First-principles data

According to r2SCAN+U, the (210) face of WMo2O6 (tungsten molybdenum oxide) (P4_2/mnm) has a surface energy of 1.54 J/m².
At the r2SCAN+rVV10 level, MgInI3 (magnesium indium iodide) (Cmcm) shows a volume of 35.0 Å³ per atom.
According to r2SCAN+rVV10, AgIn4AlSe8 (silver indium aluminum selenide) (P2) has a density of 5.29 g/cm³, an energy above competing phases of 10 meV/atom and a cohesive energy of 3.46 eV/atom.
According to r2SCAN+rVV10, Th6Mn23-type Lu6Fe23 (Fm-3m) has an energy of formation of -0.07 eV per atom.
According to HSE06, grattarolaite (Fe3O3(PO4)) (R3m) has a largest atomic moment of 3.89 μB, a magnetisation of 0.00 T and a lead of parallel spins over the best other order of -160 meV per magnetic atom. Experiment gives Fe3O3(PO4) (R3m) an ordered moment of 4.14 μB (rhombohedral, for Fe, neutron powder diffraction).
At the r2SCAN level, Cd2Si2As3P (C2) (remark: no self-trapped carrier was found) shows a hole self-trapping energy of 0.00 eV.
At the r2SCAN level, the (113) surface of TaPt6Al (P4/mmm) shows a work function of 5.10 eV.
At the r2SCAN+rVV10 level, the Ba-Ir-Al compound BaIrAl3 (Imma) shows an energy of formation of -0.62 eV per atom.
According to r2SCAN+U (on a learned potential's structures, which DFT didn't relax again where its forces were small, with any size correction from that potential's own relaxations), Na2FeAlSi4O12 (C2) has a migration barrier for interstitial Cu along the easiest path of 0.84 eV.
According to r2SCAN, the (001) face of KLiSe (potassium lithium selenide) (P4/nmm) has a surface energy of 0.18 J/m².
According to r2SCANh, Cu16Al16TeSe16S15 (C2) has a net moment of 0.00 μB per atom.
At the r2SCAN level, Zr4NiP (zirconium nickel phosphide) (P4/nbm) shows a mean surface energy of the equilibrium shape of 1.79 J/m², a flatness of the equilibrium shape of 1.043, an elongation of the equilibrium shape of 1, a sphericity of the equilibrium shape of 0.97 and a formation energy of a 5 nm particle of -0.467 eV per atom.
According to r2SCAN, the Ni_i defect in BaCu10P4 (barium copper phosphide) (C2/m) (remark: with one Cu atom pushed out of its site) has a volume that one added Ni atom takes up of 15.2 Å³.
According to r2SCAN, Bi (P6/mmm) has a density of 10.47 g/cm³, a cohesive energy of 2.16 eV/atom and a states at Fermi level of 0.557 per eV per atom. Experiment gives Bi (R-3m) a cohesive energy of 209.6 kJ/mol, or 2.172 eV per atom (enthalpy of atomisation). Experiment gives Bi (native bismuth, R-3m) a density of 9.8 g/cm³.
At the r2SCAN+rVV10 level, the (001) surface of BaCuAs2 (Cmcm) shows a surface energy of 0.72 J/m².
At the r2SCAN+U level, cubic K2MnF6 shows an energy of formation of -2.93 eV per atom.
According to r2SCAN, SrZn2P2 (strontium zinc phosphide) (P-3m1) has an electronic permittivity by r2SCAN of 9.52.
According to r2SCAN, the (310) face of Ba3TlN (barium thallium nitride) (C2/m) has a surface energy of 0.41 J/m².
At the r2SCAN level, the (001) face of Pd5GaAs (palladium gallium arsenide) (P4/mmm) shows a work function of 5.23 eV.
According to r2SCAN+rVV10, PtTe (platinum telluride) (R-3m) (remark: with most of the surface rearranged) has an elongation of the equilibrium shape of 1, a flatness of the equilibrium shape of 2.818, a share of the equilibrium shape on its main form of face of 49 %, a mean surface energy of the equilibrium shape of 0.62 J/m², a formation energy of a 5 nm particle of -0.231 eV per atom and a sphericity of the equilibrium shape of 0.78.
At the r2SCAN level, the Sc-Zr-Ni compound ScZr2Ni2 (C2/m) shows an energy of formation of -0.36 eV per atom.
At the r2SCAN level, VNi27Si26 (vanadium nickel silicide) (Pm-3m) shows a density of 6.62 g/cm³, an energy above competing phases of 222 meV/atom, a cohesive energy of 4.92 eV/atom and a states at Fermi level of 0.28 per eV per atom.
According to r2SCAN, the La-Mg-Cu compound LaMg4Cu2 (P4_2/mnm) has a density of 4.09 g/cm³, an energy above competing phases of 28 meV/atom, a cohesive energy of 2.77 eV/atom and a states at Fermi level of 0.47 per eV per atom.
According to r2SCAN, the (10-12) face of MgNi2Sb (magnesium nickel antimonide) (P6_3/mmc) (no spin) has a surface energy of 1.23 J/m².
According to LDA, the Ca-Pd-Al compound Ca2Pd2Al (C2/c) has a mean energy of a set of vacancies of 1.65 eV.
At the PBEsol level, MgGeAs2 (I-42d) shows a shear modulus of 25 GPa and a Young's modulus of 65 GPa.
According to r2SCAN, SbO(PO4) (C2/c) has a density of 4.43 g/cm³, an energy above competing phases of -104 meV/atom and a cohesive energy of 4.78 eV/atom.
According to HSE06, La2ZnO4 (lanthanum zinc oxide) (Pnma) has a calculated least direct gap of 4.40 eV, a calculated band gap with spin-orbit coupling of 4.36 eV, a density of 5.60 g/cm³ and an energy above competing phases of 36 meV/atom.
According to r2SCAN, kesterite Li2CuPS4 has a net moment of 0.00 μB per atom.
At the r2SCAN+rVV10 level, Ba19In9N9 (barium indium nitride) (C2/m) shows a volume of 30.6 Å³ per atom. Measurements on Ba19In9N9 (C2/m) find a volume of 31.00 Å³/atom (293 K, diffraction).
At the r2SCAN level, Hf3Zr5N2 (Ibam) shows an energy of formation of -0.73 eV per atom.
According to r2SCAN+rVV10, Ga3SiCN3 (Pm) has a density-of-states mass of the electrons of 0.26 mₑ, a density-of-states mass of the holes of 1.14 mₑ, an electrons' least distance to the next band, among the states near their edge of 1.67 eV, an electron mass in the lightest direction of 0.23 mₑ, an electron mass in the heaviest direction of 0.29 mₑ and a distance from the electrons' edge to the other spin's of 0.00 eV.